Simulation summary

triclinic Mg₃BeP₂N₆ [P1] by DFT-r2SCAN => ΔHf -1.16 eV per atom
monoclinic In₃GaAlP₅ [Cm] by BLYP => ΔHf -0.43 eV per atom
tetragonal MgAg₂SiS₄ [I4̄] by DFT-HSE06 => ΔHf -0.77 eV per atom
rhombohedral Mg₄SSe₂Te [R3m] by DFT (LDA) => ΔHf -1.21 eV per atom
monoclinic IrAl₃ [P2/c] by rev-vdW-DF2 (remark: doubtful: it includes the strain energy of another functional's geometry) => ΔHf -0.44 eV per atom
orthorhombic ordered CdSe₀.₂₅Te₀.₇₅ [Cmmm] by DFT-r2SCAN => ΔHf -0.44 eV per atom
tetragonal LaIrSiP [P4/nmm] by OFR2 (remark: doubtful: the cell isn't fully relaxed) => ΔHf -1.24 eV per atom
rhombohedral Tl₂Ga₂Se₃Te [R3m] by SevenNet-l3i5+D3(BJ) (machine-learned potential) => ΔHf -0.27 eV per atom
Mg3Te2S [Cc] by DFT-r2SCAN => ΔHf -1.24 eV per atom
orthorhombic Mo₃RhAl₄ [Cmmm] by DFT-r2SCAN => ΔHf -0.34 eV per atom
Ag3AuAl4 [I4mm] by DFT-r2SCAN => ΔHf -0.11 eV per atom
orthorhombic Nb₂CN [Pmmn] by r2SCAN+SOC => ΔHf -0.93 eV per atom
hexagonal Li₂Ba₂PAs [P6̄m2] by DFT-PBEsol => ΔHf -0.97 eV per atom
BaSr2Ca2Mg [I-4m2] by MACE-MPA-0 (machine-learned potential) => ΔHf 0.00 eV per atom
orthorhombic Fr₂Se₃ [Cmc2₁] by r2SCAN+D3(BJ)-ATM+SOC => ΔHf -0.95 eV per atom
orthorhombic Ba₄AlGa₃O₁₀ [Fmm2] by DFT-r2SCAN => ΔHf -2.56 eV per atom
TiTa2W5 [I4/mmm] by mBEEF => ΔHf -0.08 eV per atom
LuHf2Ir3Co3In3 [Imm2] by PET-OMat-S (machine-learned potential) (remark: not the ground state) => ΔHf -0.46 eV per atom
tetragonal Ni₅Cu [P4/mmm] by DFT-PBEsol => ΔHf 0.02 eV per atom
cubic SrF2 [Fm-3m], started as Pnma by RPA@r2SCAN => ΔHf -4.20 eV per atom [experiment: formation enthalpy = -290.5 kcal/mol]
Rb2LiIrO6 [Fm-3m] by DFT-HSE06 => ΔHf -0.77 eV per atom
monoclinic Ca₂ZnN₂ [C2/m] by optB88-vdW => ΔHf -1.04 eV per atom [experiment: Ca2ZnN2 (I4/mmm): formation enthalpy = -378.9 kJ/mol (powder, high-temperature oxide melt drop solution calorimetry)]
rhombohedral Na₂PbSnCl₆ [R3] by DFT-HSE06 => ΔHf -1.44 eV per atom
tetragonal V₄PtZn [P4/mmm] by PET-OMat-S (machine-learned potential) => ΔHf -0.16 eV per atom
trigonal SrCd₂F₆ [P3̄1m] by DFT (LDA) => ΔHf -2.88 eV per atom
LiH4WNS4 [I-4] by HSE06+D3(BJ) => ΔHf -0.63 eV per atom
hexagonal RbBaBi [P6₃/mmc] by DFT-r2SCAN => ΔHf -0.91 eV per atom
Sc2ZrZn [P4mm] by MACE-MPA-0 (machine-learned potential) => ΔHf -0.14 eV per atom
Ba3BPO3 [P63/mmc] by DFT-r2SCAN => ΔHf -2.50 eV per atom
trigonal Sn₂ZrS₃Te₃ [P3m1] by rVV10 => ΔHf -0.57 eV per atom
rhombohedral Mg₂Cd₄ZnSe₇ [R3m] by DFT-PBEsol => ΔHf -0.76 eV per atom
cubic Hf₃TiRh₄P₄ [P4̄3m] by DFT-r2SCAN => ΔHf -1.10 eV per atom